{"compound": "SrAgI5Br", "space_group": "P1", "method": "PET-OMAD-S (machine-learned potential)", "lowest optical phonon at the zone centre (negative if imaginary) [cm⁻¹]": 21.32}
{"compound": "MgTe", "space_group": "F-43m", "system": "+2% strain applied along the [110] axis", "method": "AM05", "volume [Å³ per atom]": 34.7, "experiment": "unstrained MgTe (P63mc): volume 33.00 Å³/atom (diffraction)"}
{"compound": "Ba2ZnPb", "space_group": "Fm-3m", "method": "DFT (r2SCAN)", "lowest optical phonon at the zone centre (negative if imaginary) [cm⁻¹]": 51.96}
{"compound": "ordered Ga0.6Al0.4P0.4Sb0.6", "space_group": "R3m", "system": "strained +6.75% in shear between [11-20] and [1-100]", "method": "DFT-PBEsol", "lowest optical phonon at the zone centre (negative if imaginary) [cm⁻¹]": 33.89}
{"compound": "K2H2Se", "space_group": "C2/c", "method": "PBEsol+SOC", "remark": "doubtful", "mean electron effective mass [electron masses]": 0.59}
{"compound": "Mo2GaC", "space_group": "C2/m", "method": "RPA@PBEsol", "remark": "doubtful: it includes the strain energy of another functional's geometry", "formation energy [eV per atom]": -0.08}
{"compound": "ordered Mg0.25Cd0.5Hg0.25O", "space_group": "Cmmm", "method": "hybrid DFT (HSE06)", "calculated band gap [eV]": 0.81}
{"compound": "PtIr5", "space_group": "Cmmm", "method": "WC", "density of states within about 0.2 eV of the Fermi level [states/eV per atom]": 1.016}
{"compound": "PtPdSb2", "space_group": "P-3m1", "method": "PBEsol+DMFT", "largest lasting moment of a d shell in the paramagnet [μB]": 0.020, "largest instantaneous moment of a d shell [μB]": 0.712, "mass enhancement of the quasiparticles": 1.010}
{"compound": "Ti2Ta5Nb", "space_group": "I4/mmm", "method": "PET-OMAD-S (machine-learned potential)", "volume [Å³ per atom]": 17.3}
{"compound": "Ag2PbSiS3Se", "space_group": "P1", "method": "r2SCAN+SOC", "volume [Å³ per atom]": 23.3}
{"compound": "Li4KNBr2", "space_group": "R-3m", "method": "DFT (r2SCAN)", "volume [Å³ per atom]": 18.2}
{"compound": "GaCdSc2", "space_group": "Fm-3m", "method": "DFT (LDA)", "volume [Å³ per atom]": 18.9}
{"compound": "Ga2Au2Ba", "space_group": "I4/mmm", "method": "PET-OMat-S (machine-learned potential)", "elastic constant C44 [GPa]": 23.49, "Poisson's ratio (Hill average)": 0.370, "longitudinal speed of sound in a polycrystal [km/s]": 2.879, "transverse speed of sound in a polycrystal [km/s]": 1.308, "elastic Debye temperature [K]": 152.2}
{"compound": "Ga2Al2YN5", "space_group": "R3m", "method": "DFT-PBEsol", "remark": "doubtful: the cell is unstable against strain in DFT", "elastic constant C11 [GPa]": 199.0, "elastic constant C12 [GPa]": 200.2, "elastic constant C13 [GPa]": 80.72, "elastic constant C33 [GPa]": 372.1, "elastic constant C44 [GPa]": -504.9}
{"compound": "W2TaZrGe2", "space_group": "P4mm", "method": "DFT (r2SCAN)", "density of states within about 0.2 eV of the Fermi level [states/eV per atom]": 0.645}
{"compound": "SrN3I", "space_group": "P2_1/m", "method": "PET-MAD-S 1.6+D3(BJ) (machine-learned potential)", "shear modulus (Hill average) [GPa]": 18.48, "Young's modulus (Hill average) [GPa]": 47.21, "Poisson's ratio (Hill average)": 0.277, "longitudinal speed of sound in a polycrystal [km/s]": 3.773, "transverse speed of sound in a polycrystal [km/s]": 2.095, "elastic Debye temperature [K]": 254.9}
{"compound": "Zn2PtPd3Sc4", "space_group": "Cm", "method": "DFT-PBEsol", "volume [Å³ per atom]": 17.6}
{"compound": "ordered CsK0.5Na1.5H2F", "space_group": "C2", "method": "DFT (r2SCAN)", "mean electronic relative permittivity": 2.562, "long-wavelength refractive index (mean over directions)": 1.601}
{"compound": "Ag4HfMg", "space_group": "Cmmm", "method": "optB88-vdW", "volume [Å³ per atom]": 18.2}
{"compound": "BiFe4As", "space_group": "Imma", "method": "PET-OMat-S (machine-learned potential)", "shear modulus (Hill average) [GPa]": 16.72, "Young's modulus (Hill average) [GPa]": 45.09, "Poisson's ratio (Hill average)": 0.348, "longitudinal speed of sound in a polycrystal [km/s]": 2.858, "transverse speed of sound in a polycrystal [km/s]": 1.379, "elastic Debye temperature [K]": 183.3}
{"compound": "AlIn5As6", "space_group": "R3", "method": "DFT-PBEsol", "lowest optical phonon at the zone centre (negative if imaginary) [cm⁻¹]": 40.61}
{"compound": "ZrSnS2Se2", "space_group": "Cm", "method": "r2SCAN+rVV10", "remark": "doubtful: it includes the strain energy of another functional's geometry", "formation energy [eV per atom]": -1.06}
{"compound": "AlIn2P2As", "space_group": "Cm", "method": "SevenNet-l3i5+D3(BJ) (machine-learned potential)", "transverse speed of sound in a polycrystal [km/s]": 2.672, "elastic Debye temperature [K]": 305.0}